Simulation summary

According to rigid-ion Morse (force field), orthorhombic SrCa<sub>2</sub>MgO<sub>4</sub> [Cmmm] has a shear modulus (Hill average) of 58.85 GPa, a Young's modulus (Hill average) of 150.5 GPa, a highest zone-centre vibration of the computed cell of 576.9 cm⁻¹, a Poisson's ratio (Hill average) of 0.279, a longitudinal speed of sound in a polycrystal of 6.933 km/s and a transverse speed of sound in a polycrystal of 3.840 km/s.
At the r2SCAN meta-GGA level, rock salt cesium bromide [Fm-3m] shows a calculated band gap of 5.01 eV. Experiment gives CsBr (Pm-3m) a band gap of 7.3 eV.
According to PET-MAD-S 1.6 (machine-learned potential), cubic LiMoOsAl [F-43m] has a lowest optical phonon at the zone centre (negative if imaginary) of 179.5 cm⁻¹.
According to HSE06 hybrid DFT, monoclinic Cd<sub>4</sub>Mg<sub>2</sub>Se<sub>5</sub>Te [Cm] has a density of 4.834 g/cm³, a mean distance to the nearest neighbour of 2.629 Å, a lattice constant a of 16.07 Å, a lattice constant b of 4.367 Å, a lattice constant c of 10.37 Å and a β of the conventional cell of 105.5 °.
According to DFT-LDA, rhombohedral BaLaScHfO<sub>6</sub> [R3] has a mean electron mass of 0.57 electron masses.
According to r2SCAN meta-GGA, trigonal YKSe<sub>2</sub> [P-3m1] has a volume of 29.5 Å³ per atom.
According to DFT (PBEsol), CrB [Cmcm] (remark: without LO-TO splitting) has a top optical phonon of 838 cm⁻¹.
At the r2SCAN meta-GGA level, monoclinic Li<sub>2</sub>ThGeS<sub>4</sub> [P2/m] shows a hole mass (harmonic mean over directions) of 0.397 m_e and a highest zone-centre vibration of the computed cell of 308.9 cm⁻¹.
According to PET-OMat-S (machine-learned potential), ceria (CeO<sub>2</sub>) [Fm-3m] (-2.4% isotropic strain within the (001) plane) has a volume of 13.1 Å³ per atom. In experiments on unstrained CeO2 (Fm-3m), the volume is 13.18 Å³/atom (298 K, diffraction).
At the r2SCAN meta-GGA level, rhombohedral GaAl<sub>4</sub>As<sub>3</sub>Sb<sub>2</sub> [R3m] shows an energy of formation of -0.43 eV per atom.
According to DFT (PBEsol), monoclinic SrPb<sub>5</sub>Te<sub>6</sub> [C2/m] has a lowest optical phonon at the zone centre (negative if imaginary) of 34.56 cm⁻¹.
According to HSE06 hybrid DFT, VAlC2 [P3m1] (remark: doubtful: it relaxed to a cell whose proportions differ from the given one's by over 8%) has a calculated band gap of 0.62 eV.
At the DFT-LDA level, tetragonal NbRh [P4/mmm] shows a density of states within about 0.2 eV of the Fermi level of 0.791 states/eV per atom and a mean Fermi velocity of 6.337 10⁵ m/s.
At the vdW-DF-cx level, orthorhombic WHfSi<sub>2</sub> [Imm2] shows a density of states within about 0.2 eV of the Fermi level of 0.401 states/eV per atom and a mean Fermi velocity of 4.792 10⁵ m/s.
According to r2SCAN meta-GGA, chalcopyrite CuGaS2 [I-42d] (+1.5% biaxial strain in the (001) plane, other dimensions held) has a lowest optical phonon at the zone centre (negative if imaginary) of 82.35 cm⁻¹.
At the HSE06 hybrid DFT level, Na2RuBr6 [R-3] (remark: doubtful: it includes the strain energy of another functional's geometry) shows an energy of formation of -1.01 eV per atom.
At the DFT (PBEsol) level, Cs2MgI3Cl [Immm] shows a shear modulus (Hill average) of 5.71 GPa, a Young's modulus (Hill average) of 15.27 GPa, a highest zone-centre vibration of the computed cell of 212.0 cm⁻¹, an energy of mixing from Cs2MgCl4 and Cs2MgI4 in the I4/mmm structure of 2.314 meV/atom, a Poisson's ratio (Hill average) of 0.338 and a longitudinal speed of sound in a polycrystal of 2.361 km/s.
At the r2SCAN meta-GGA level, LiAu [P4/mmm] (3 + 3 superlattice) shows a density of 10.04 g/cm³, a mean distance to the nearest neighbour of 2.617 Å, a lattice constant a of 3.430 Å, a lattice constant c of 8.599 Å, a mean distance from Li to its 8 nearest neighbours of 2.795 Å and a mean distance from Au to its 8 nearest neighbours of 2.768 Å.
According to DFT (PBEsol), monoclinic Fe<sub>2</sub>Sb<sub>2</sub>O<sub>7</sub> [C2/m] (remark: not the ground state) has a lowest optical phonon at the zone centre (negative if imaginary) of -64.43 cm⁻¹.
According to r2SCAN+D3(BJ), O1-nickel dioxide (uniaxially strained by -1.6% along [1-100]) has a volume of 9.7 Å³ per atom.
According to HSE06 hybrid DFT, cubic Ba<sub>2</sub>IrNiO<sub>6</sub> [Fm-3m] (+3% isotropic strain within the (001) plane) has a volume of 13.4 Å³ per atom.
At the r2SCAN meta-GGA level, trigonal CaScCu<sub>2</sub>Si<sub>2</sub> [P-3m1] shows a lowest optical phonon at the zone centre (negative if imaginary) of 70.23 cm⁻¹.
At the HSE06 hybrid DFT level, tetragonal La<sub>3</sub>ZnCd<sub>2</sub> [P4/mmm] shows a lowest optical phonon at the zone centre (negative if imaginary) of 56.60 cm⁻¹.
At the DFT (PBEsol) level, monoclinic CaMgYWO<sub>6</sub> [Cm] shows an energy of formation of -2.74 eV per atom.